Calculated properties

Sr2ZrTiO6 [C2/m]; DFT-HSE06; computed minimum vertical band gap 4.228 eV
Cs3SO4H [P-43m]; DFT-PBEsol; computed minimum vertical band gap 2.895 eV
BeO [P42/mnm]; DFT-HSE06; computed minimum vertical band gap 9.081 eV [measured: BeO (wurtzite, P63mc): band gap = 10.6 eV]
Rb2HfBr4I2 [C2/m], +1.2% uniaxial strain along [010]; DFT-HSE06; computed minimum vertical band gap 3.828 eV
RbLi2As (rubidium lithium arsenide) [R3m]; DFT-HSE06; computed minimum vertical band gap 0.836 eV
ScAgCr2O8 (scandium silver chromium oxide) [I-4m2], at 5 GPa; mBJ; computed minimum vertical band gap 0.845 eV
Sr2AuAs (strontium gold arsenide) [R3m]; LDA (VWN); computed minimum vertical band gap 0.397 eV
CaKAt3 [P6_3/mmc]; DFT-HSE06; computed minimum vertical band gap 3.146 eV
FeSi-type RuSi, +1.5% biaxial strain in the (001) plane; HSE12s; computed minimum vertical band gap 0.795 eV [measured: unstrained RuSi (P213): band gap = 0.31 eV (activated resistivity)]
K2Na3H5 (potassium sodium hydride) [C2/m]; BEEF-vdW; computed minimum vertical band gap 3.673 eV
In5PSb4 [I-4]; DFT-HSE06; computed minimum vertical band gap 0.443 eV; hole effective mass m_h* harmonically averaged over directions 0.068 m_e
1T-HfSe2, at 2 GPa; HSE06+D3(BJ); computed minimum vertical band gap 1.848 eV [measured: HfSe2 (1T, P-3m1) at ambient pressure: smallest direct gap = 2.02 eV (reflectivity)]
MgCN2 [R-3m], +0.5% biaxial strain in the (11-20) plane; HSE12s; computed minimum vertical band gap 5.944 eV
SrMoO4 (strontium molybdenum oxide) [C2/c]; DFT-HSE06; computed minimum vertical band gap 4.284 eV
Zn2GeO4 [I-42m], on the lattice of Zn2SiO4; PBEsol+D3(BJ); computed minimum vertical band gap 2.182 eV [measured: unstrained Zn2GeO4 (R-3): band gap = 4.4 eV (powder, diffuse reflectance)]
TaAsO5 [P4/nmm], -1.2% uniaxial strain along [110]; DFT-HSE06; computed minimum vertical band gap 6.165 eV; strain energy 0.939 meV/atom; σ (uniaxial, tension positive) -1.960 GPa